HSE06+BSE run on rhombohedral MnTiF6 (manganese fluorotitanate) [R-3] finished: lowest direct exciton binding energy = 1.415 eV, E_opt (first bright exciton) = 2.208 eV
PET-MAD-S 1.6 (machine-learned potential) run on orthorhombic TaNb2HfC4 [Pmmm] (remark: without LO-TO splitting) finished: highest phonon wavenumber at q = 0 (without LO–TO splitting) = 640 cm^-1
LDA run on orthorhombic FeCl4 (iron(IV) chloride) [Cmmm] (remark: doubtful: the gap is so narrow that the bands may be crossed or inverted) finished: calculated band gap = 0.1 eV
WC run on orthorhombic Ca4SeTe3 [Cmmm] finished: cell volume per atom = 30 Å³ per atom
MACE-MPA-0 (machine-learned potential) run on hexagonal GaAu [P6_3/mmc] finished: cell volume per atom = 20 Å³ per atom [observed: GaAu (Pnma): volume 17.14 Å³/atom (diffraction)]
PET-OMat-S (machine-learned potential) run on Zr2PdSb3 [P-4m2], -1.5% biaxial strain in the (001) plane finished: cell volume per atom = 22 Å³ per atom
HSE06 run on orthorhombic BiGaO4 [Cmmm], shear strain of +2.25% between the [100] and [001] directions finished: calculated band gap = 1.1 eV
HSE06 run on monoclinic CaGe2O5, -3% axial strain along [010] at fixed cross-section finished: calculated minimum vertical band gap = 4.987 eV
HSE06 run on CaInO6I [P312] (remark: without LO-TO splitting) finished: highest phonon wavenumber at q = 0 (without LO–TO splitting) = 726 cm^-1
r²SCAN run on tetragonal Al4PAs2Sb [I-42m], +3% [100] uniaxial strain (remark: without LO-TO splitting) finished: highest phonon wavenumber at q = 0 (without LO–TO splitting) = 403 cm^-1
PBEsol run on rhombohedral Hg7S5Se2 [R3m] finished: VRH shear modulus G = 15.24 GPa, Young's modulus (Voigt–Reuss–Hill average) = 42.00 GPa, C11 = 83.23 GPa, C12 = 46.57 GPa, C13 = 41.58 GPa, C33 = 89.92 GPa
r²SCAN run on orthorhombic Ni4PdCo [Cmmm], under biaxial strain of +2.25% in the (001) plane, other dimensions fixed finished: frequency of the lowest Γ-point optical mode (negative values denote imaginary frequencies) = 134.2 cm^-1
PBEsol run on orthorhombic La2B3C [Imm2] finished: E_form = -0.2 eV atom⁻¹
HSE06 run on rhombohedral WV2B6 [R-3m] finished: N(E) within ~0.2 eV of EF = 0.297 states/eV per atom, VRH shear modulus G = 237.5 GPa, Young's modulus (Voigt–Reuss–Hill average) = 574.0 GPa, C11 = 705.9 GPa, C12 = 156.1 GPa, C13 = 169.4 GPa
PET-OMat-S (machine-learned potential) run on GeSn2Te3 [P-3m1] finished: E_form = -0.2 eV atom⁻¹
SevenNet-l3i5 (machine-learned potential) run on orthorhombic YGeBi [Cmcm] finished: VRH shear modulus G = 21.32 GPa, Young's modulus (Voigt–Reuss–Hill average) = 57.20 GPa, Poisson's ratio νH in the Hill approximation = 0.341, longitudinal sound velocity vl (polycrystalline) = 3.366 km/s, transverse acoustic velocity vT in polycrystalline form = 1.652 km/s, θD from elastic constants = 185.9 K